First-principles data

crystal, space group, case, functional, result, expt.
Cu2InMnSe4, "I-42m, no. 121", -, PBEsol, ΔE_f -0.31 eV per atom, -
MoSiZr, "I4/mmm, no. 139", -, PBEsol, elastic constant C33 337.6 GPa; elastic constant C44 85.41 GPa; Hill-averaged Poisson ratio 0.377, -
CaS4W, "P2/c, no. 13", -, HSE06, "calculated direct gap E_g,dir 1.415 eV", -
Pb2InNbO6, Fm-3m, -, r2SCAN, ΔE_f -2.01 eV per atom, -
Sb2Se2Te, R3m, -, optPBE-vdW, mean atomic volume 30.4 Å^3/atom, volume 28.79 Å³/atom (diffraction)
C4H5N3Se, "P-1, no. 2", at 1.5 GPa, r2SCAN+D3(BJ), maximum first-shell bond length around nitrogen 1.318 angstrom; (V − V_0)/V_0 -8.873 %, -
Au6Cd, "R-3, no. 148", -, PBEsol, ΔE_f -0.04 eV per atom, -
NiTa3, "Pm-3n, no. 223", on the lattice of Ta3Ru, PBEsol+DMFT, largest lasting magnetic moment of any d shell in the paramagnetic regime 0.061 μB; max. d-shell μ_inst 1.093 μB; mass enhancement factor 1.080, -